We ran r2SCAN on monoclinic AgNi$_{2}$S$_{4}$ in P2/m, no. 10 and found that its cell volume per atom is 17.1 Å³ per atom. We ran TM on La3RhS2 in I4/mmm and found that its cell volume per atom is 25.5 Å³ per atom. We ran PBEsol on ZnSnSb2 in I-42d (+3% uniaxial strain along [100]) and found that its cell volume per atom is 31.4 Å³ per atom. When monoclinic HgMgBeSe$_{3}$ in Cm, no. 8 is calculated with PBEsol, the cell volume per atom is 23.4 Å³ per atom. We ran PBEsol on Ir2AlGa in Fm-3m and found that its cell volume per atom is 13.6 Å³ per atom. We ran PBEsol on orthorhombic Pd$_{3}$V in Fmmm, no. 69 (under biaxial strain of -1% in the (001) plane) and found that its cell volume per atom is 13.9 Å³ per atom. Experimentally, unstrained Pd3V (I4/mmm) has a volume of 14.34 Å³/atom (diffraction). We ran BEEF-vdW on monoclinic AlCr$_{5}$ in C2/m, no. 12 and found that its cell volume per atom is 12.0 Å³ per atom. When trigonal ordered Cd$_{0.75}$Zn$_{0.25}$S$_{0.75}$Te$_{0.25}$ in P3m1, no. 156 (-1% axial strain in the [11$\bar{2}$0] direction) is calculated with Stillinger-Weber (force field), the cell volume per atom is 25.3 Å³ per atom. We ran PET-OMAD-S (machine-learned potential) on tetragonal Bi$_{2}$Ca$_{2}$Sr$_{2}$Se in I4/mmm, no. 139 (at a pressure of 1 GPa) and found that its cell volume per atom is 33.9 Å³ per atom. We ran r2SCAN on orthorhombic ordered Sn$_{0.5}$Ge$_{0.5}$Se in Imma, no. 74 and found that its cell volume per atom is 24.7 Å³ per atom. We ran PBEsol on orthorhombic PtCoU$_{2}$Ge in Pmc2$_{1}$, no. 26 and found that its cell volume per atom is 17.5 Å³ per atom. We ran N12 on cubic BiAgSr$_{2}$ in Fm$\bar{3}$m, no. 225 and found that its cell volume per atom is 31.9 Å³ per atom. When tetragonal ZnMn$_{2}$W in P4/mmm, no. 123 is calculated with PET-OMat-S (machine-learned potential), the cell volume per atom is 13.2 Å³ per atom. We ran MACE-MPA-0 (machine-learned potential) on Cs4SnO4 in C2/m (remark: doubtful: it relaxed to a cell whose proportions differ from the given one's by over 8%) and found that its cell volume per atom is 28.8 Å³ per atom. Measurements on Cs4SnO4 (P21/c) find a volume of 25.88 Å³/atom (diffraction). When monoclinic C$_{8}$H$_{7}$NO$_{2}$ in P2$_{1}$, no. 4 (at a pressure of 1 GPa) is calculated with rVV10, the cell volume per atom is 8.7 Å³ per atom. In experiments on C8H7NO2 (P21) at ambient pressure, the volume is 9.86 Å³/atom (110 K, diffraction). When Ti5Cd3 in Cmmm is calculated with PET-OMat-S (machine-learned potential), the cell volume per atom is 18.5 Å³ per atom.